ZrNb₄ [R-3m, no. 166]; r²SCAN (remark: without LO-TO splitting); highest zone-center phonon: 178 cm-1
Na₂BiOF₅ [I4mm, no. 107]; HSE (remark: without LO-TO splitting); highest zone-center phonon: 695 cm-1
γ''-NbNi3 [I4/mmm], +0.5% uniaxial strain along [110]; r²SCAN (remark: without LO-TO splitting); highest zone-center phonon: 245 cm-1
NaYSeTe [I2₁2₁2₁, no. 24], (001)-plane biaxial strain: +0.8%; r²SCAN (remark: without LO-TO splitting); highest zone-center phonon: 225 cm-1
LaTiPt₂Ge₂ [P-3m1, no. 164]; HSE (remark: without LO-TO splitting); highest zone-center phonon: 232 cm-1
rocksalt indium monoselenide; LDA (remark: without LO-TO splitting); highest zone-center phonon: 106 cm-1 [experimental value: InSe (gamma (layered), R3m): highest zone-centre phonon = 227 cm⁻¹ (Raman)]
In₂AlP₂As [I-4m2, no. 119]; GGA-PBEsol (remark: without LO-TO splitting); highest zone-center phonon: 394 cm-1
GdSF [P4/nmm]; vdW-DF2 (remark: without LO-TO splitting); highest zone-center phonon: 335 cm-1
Mg₂Pb₃ [R-3m, no. 166], +3.6% shear deformation between [0001] and [11-20]; r²SCAN (remark: without LO-TO splitting); highest zone-center phonon: 206 cm-1
BaSrBiVO6 [R3]; GGA-PBEsol (remark: without LO-TO splitting); highest zone-center phonon: 736 cm-1
CdCu₄ [I4/m, no. 87]; HSE (remark: without LO-TO splitting); highest zone-center phonon: 188 cm-1
Ti7Ge [Pm-3], on the lattice of V7Ge; r²SCAN (remark: without LO-TO splitting); highest zone-center phonon: 325 cm-1
MoSiGe [P3₂12, no. 153]; MACE-MPA-0 (machine-learned potential) (remark: without LO-TO splitting); highest zone-center phonon: 322 cm-1
Au₂AgZn [P4/mmm, no. 123], pressurized to 6 GPa; r²SCAN (remark: without LO-TO splitting); highest zone-center phonon: 186 cm-1
ordered Mg₀.₅Hg₀.₅Te [P-4m2, no. 115], (001)-plane biaxial strain: +1%; BLYP (remark: without LO-TO splitting); highest zone-center phonon: 237 cm-1
CsCaLaCl₆ [P312, no. 149]; PET-MAD-S 1.6 (machine-learned potential) (remark: without LO-TO splitting); highest zone-center phonon: 251 cm-1
Tl₃In₂Cl₂Br₃ [Cm, no. 8], (001)-plane biaxial strain: +1.2%; HSE (remark: without LO-TO splitting); highest zone-center phonon: 113 cm-1
HfRhPtAu [Pmmm, no. 47]; LDA (remark: without LO-TO splitting); highest zone-center phonon: 212 cm-1
Ta₄Cr₃ [P6/mmm, no. 191], uniaxially strained by +3.6% along [0001], zero transverse strain; PET-OMat-S (machine-learned potential) (remark: without LO-TO splitting); highest zone-center phonon: 302 cm-1
scheelite-type BaMoO4 [I41/a]; GGA-PBEsol (remark: without LO-TO splitting); highest zone-center phonon: 886 cm-1 [experimental value: highest zone-centre phonon = 892 cm⁻¹ (spontaneous Raman)]
In4AlPAs4 [Imm2], +2% uniaxial strain along [100]; PET-OMAD-S (machine-learned potential) (remark: without LO-TO splitting); highest zone-center phonon: 337 cm-1
Al₃BP₃Sb [P3m1, no. 156]; r²SCAN (remark: without LO-TO splitting); highest zone-center phonon: 569 cm-1
Y2ZnC [P63/mmc]; GGA-PBEsol (remark: without LO-TO splitting); highest zone-center phonon: 410 cm-1
Zn₆S₃Se₂Te [P3m1, no. 156]; HSE (remark: without LO-TO splitting); highest zone-center phonon: 330 cm-1